Simulation summary

Within MACE-MPA-0 (machine-learned potential), L12 Pt3Ag is found to have an atomic volume of 15.9 A^3/atom. When it is measured, the volume is 14.83 Å³/atom (diffraction).

FrMnBr2Cl (Cmcm) was studied in r²SCAN (remark: not the ground state), where its atomic volume equals 33.0 A^3/atom.

Within rVV10, HgSnSe (Cmme) is found to have an atomic volume of 28.6 A^3/atom.

Sr3Ag2Mg2P4 (P-3m1) was studied in AM05, where its atomic volume equals 22.9 A^3/atom.

Within MS-PBEl, TaNb5Fe2 (I4/mmm) is found to have an atomic volume of 16.2 A^3/atom.

RuGa2 (Fddd) was studied in WC, where its atomic volume equals 14.1 A^3/atom.

Mg2CdHg4S7 (R3m) (+0.5% biaxial strain in the (0001) plane) was studied in PET-MAD-S 1.6+D3(BJ) (machine-learned potential), where its atomic volume equals 24.8 A^3/atom.

W2Se3Te (P3m1) (+1.5% biaxial strain in the (0001) plane) was studied in r2SCAN+rVV10, where its atomic volume equals 22.3 A^3/atom.

Within r2SCAN+rVV10, Mg3BeC8 (Immm) is found to have an atomic volume of 11.8 A^3/atom.

Ba3Mg2CdO6 (C2) was studied in CAM-B3LYP, where its atomic volume equals 17.8 A^3/atom.

Within r2SCAN+D4, Cd6Se3STe2 (C2) is found to have an atomic volume of 29.9 A^3/atom.

Within PET-OMat-S+D3(BJ) (machine-learned potential), CdMgSSe (R3m) (+1.5% biaxial strain in the (0001) plane) is found to have an atomic volume of 25.8 A^3/atom.

Within rVV10, CuSeO3 (P-1) (at 4 GPa) (remark: not the ground state) is found to have an atomic volume of 12.8 A^3/atom. Experimentally, CuSeO3 (P21/c) at ambient pressure has a volume of 13.36 Å³/atom (diffraction).

A15 V3Ga was studied in HSE06, where its atomic volume equals 13.3 A^3/atom.

Within r2SCAN+rVV10, GaAlTeS (P3m1) (-1.6% biaxial strain in the (0001) plane) is found to have an atomic volume of 25.5 A^3/atom.

Cd2Zn3S3Te2 (R3m) was studied in r²SCAN, where its atomic volume equals 25.3 A^3/atom.

Within PET-OMat-S (machine-learned potential), Cr7Ge (Pm-3) (+0.5% biaxial strain in the (001) plane) is found to have an atomic volume of 11.9 A^3/atom.

Within HSE06, CdS (P6_3mc) (at 10 GPa) is found to have an atomic volume of 22.5 A^3/atom. Experimentally, CdS (F-43m) at ambient pressure has a volume of 24.81 Å³/atom (diffraction).

Sc3MgO (Pm-3m) was studied in r²SCAN, where its atomic volume equals 18.0 A^3/atom.

Within PBEsol, MgAg2Zn (Fm-3m) is found to have an atomic volume of 16.2 A^3/atom. Measurements on it find a volume of 16.78 Å³/atom (diffraction).

Nb2Ni (Fmmm) was studied in PBEsol, where its atomic volume equals 15.1 A^3/atom.

Within SevenNet-l3i5 (machine-learned potential), MgHg3S2Te2 (Pm) is found to have an atomic volume of 30.9 A^3/atom.

Within LDA, LiAgTa2S6 (R3) is found to have an atomic volume of 18.4 A^3/atom.

Ga5AlN6 (C222) was studied in PBEsol, where its atomic volume equals 11.2 A^3/atom.